First-principles data

Crystal, Symmetry, System, Theory, Remark, Result, experiment
tetragonal carbon diselenide (CSe2), P42/mnm, +0.75% shear strain between [110] and [001], rVV10, doubtful, conduction-band effective mass 0.82 mₑ, -
tetragonal Y2CoIn8, P4/mmm, -, PET-OMat-S (machine-learned potential), -, ΔH_f -0.32 eV/atom, -
Be2CuInTe4, I-42m, -, SevenNet-l3i5 (machine-learned potential), -, elastic modulus C44 25.58 GPa; Poisson's ratio (Voigt–Reuss–Hill average) 0.308; longitudinal wave speed c_L in a polycrystal 3.664 km s⁻¹; transverse sound velocity v_t of the polycrystalline aggregate 1.929 km s⁻¹; θ_D from elastic constants 213.2 K, -
Ti4AlN3, P63/mmc, +2% biaxial strain in the (10-10) plane, DFT-r2SCAN, -, cell length c 23.86 Å; calculated density 4.666 g/cm^3; avg. NN distance r_NN 2.184 Å; minimum first-shell coordination distance d_min of N 2.063 Å; longest N–neighbour distance in the first coordination sphere 2.159 Å; relative change in the (10-10) interplanar spacing -1.014 %, "unstrained Ti4AlN3 (413 MAX phase, P63/mmc): density 4.7 g/cm³; unstrained Ti4AlN3 (P63/mmc): c = 23.381 Å (powder, X-ray diffraction)"
Ni11Si5, Pm-3m, -, DFT-PBEsol, -, atomic volume 10.5 A^3/atom, -
rhombohedral RuCo3Ni3, R3m, +0.75% biaxial strain in the (0001) plane, DFT-r2SCAN, -, spin polarization near the Fermi level -55.72 %; max. atomic spin moment m_s 2.012 Bohr magnetons; strain energy 1.686 meV per atom; ⟨σ_∥⟩ (tension positive) 3.218 GPa, -
rhombohedral TiMoN2, R-3m, -, MACE-MPA-0 (machine-learned potential), -, ΔH_f -0.98 eV/atom, -
monoclinic Co2NiCu3Sn2, Pm, -, DFT-PBEsol, -, atomic volume 13.0 A^3/atom, -
T′-lanthanum copper oxide, -, -, RPA@r2SCAN, doubtful: it includes the strain energy of another functional's geometry, ΔH_f -2.80 eV/atom, -
LaNa3Se3, R-3, -, DFT-HSE06, -, calculated minimum direct band gap 3.531 eV; optical transition energy (median) 6.101 eV, -
monoclinic C14H24Ge2, C2/m, -, rVV10, -, calculated minimum direct band gap 4.421 eV, -
C20H24N4O10, P-1, -, HSE06+D3, -, a 7.872 Å; cell length c 12.58 Å; calculated density 1.484 g/cm^3; avg. NN distance r_NN 1.143 Å; minimum first-shell coordination distance d_min of H 0.980 Å; longest H–neighbour distance in the first coordination sphere 1.093 Å, "a = 7.981, b = 12.549, c = 12.711 Å (single crystal, 90 K, single-crystal X-ray diffraction, on the paper's own axes)"
monoclinic MgPbHg6Se8, Pm, -, DFT-r2SCAN, -, energy at which optical absorption first reaches 10 per micrometre 1.774 eV; optical reflectivity at a wavelength of 589 nm 29.60 %; n at 589 nm 3.183; extinction coefficient k at 589 nm 0.767; n at 193 nm 2.078; extinction coefficient k at 193 nm 1.615, -
trigonal In3BN2P2, P3m1, -2.4% biaxial strain in the (0001) plane, DFT-HSE06, -, calculated band gap 0.00 eV, -
tetragonal La2HfRh4Sn3, P-4m2, -, DFT-PBEsol, -, electronic density of states near the Fermi level (within about 0.2 eV) 0.619 states/eV per atom, -
monoclinic GeTe3, P21/m, -, rev-vdW-DF2, -, atomic volume 29.4 A^3/atom, -
monoclinic Hf2RuGe, P21/m, -, HISS, -, calculated band gap 0.00 eV, -
rhombohedral sodium metagallate (NaGaO2), R-3m, on the lattice of AgGaO2, optB88-vdW, doubtful, directional harmonic mean hole mass ⟨1/m_h*⟩⁻¹ 1.298 mₑ, -
C2H3N, Cmc21, at 3 GPa, r2SCAN+D4, -, directional harmonic mean hole mass ⟨1/m_h*⟩⁻¹ 1.473 mₑ, -
trigonal SrAg2S2, P-3m1, -, DFT-PBEsol, doubtful, ε_∞ (isotropic average) 7.870; static refractive index n(0) averaged over directions 2.805, -
B3 beryllium monosulfide, -, +1.5% biaxial strain in the (111) plane, optPBE-vdW, -, directional harmonic mean hole mass ⟨1/m_h*⟩⁻¹ 0.506 mₑ; strain energy 4.370 meV per atom; ⟨σ_∥⟩ (tension positive) 3.178 GPa, -
trigonal Hf3B2N, P-3m1, -1.2% uniaxial strain along [0001], r2SCAN+SOC, -, electronic density of states near the Fermi level (within about 0.2 eV) 0.249 states/eV per atom, -
tetragonal Nb4MoGe3, I4/mcm, -, DFT-HSE06, -, atomic volume 16.1 A^3/atom, -
hexagonal Ni3AuAl2, P6/mmm, on the lattice of Ni3AuIn2, DFT-r2SCAN, doubtful, net magnetization 0.10 μ_B/atom, -
trigonal Nb3Si5C8, P3m1, at 3 GPa, optPBE-vdW, -, atomic volume 11.9 A^3/atom, -
hexagonal Hf5Al, P-62m, -, PET-MAD-S 1.6 (machine-learned potential), -, atomic volume 21.3 A^3/atom, -
orthorhombic BaAg2ZnPb, Imm2, -, r2SCAN+SOC, -, atomic volume 25.7 A^3/atom, -
hexagonal Ti6IrGa2, P-62m, -, DFT-PBEsol, -, ΔH_f -0.48 eV/atom, -
cubic V6MoFe, Pm-3, -, RPA@r2SCAN, -, ΔH_f -0.02 eV/atom, -
rhombohedral silver gallium disulfide (AgGaS2), R-3m, +1.5% shear strain between [11-20] and [1-100], DFT-HSE06, -, avg. NN distance r_NN 2.381 Å; minimum first-shell coordination distance d_min of S 2.362 Å; longest S–neighbour distance in the first coordination sphere 2.464 Å, -
trigonal InNiGaF6, P312, -, DFT-PBEsol, -, incompressibility 42 GPa, -
YRu2Zn3, P6/mmm, -, WC, -, calculated band gap 0.00 eV, -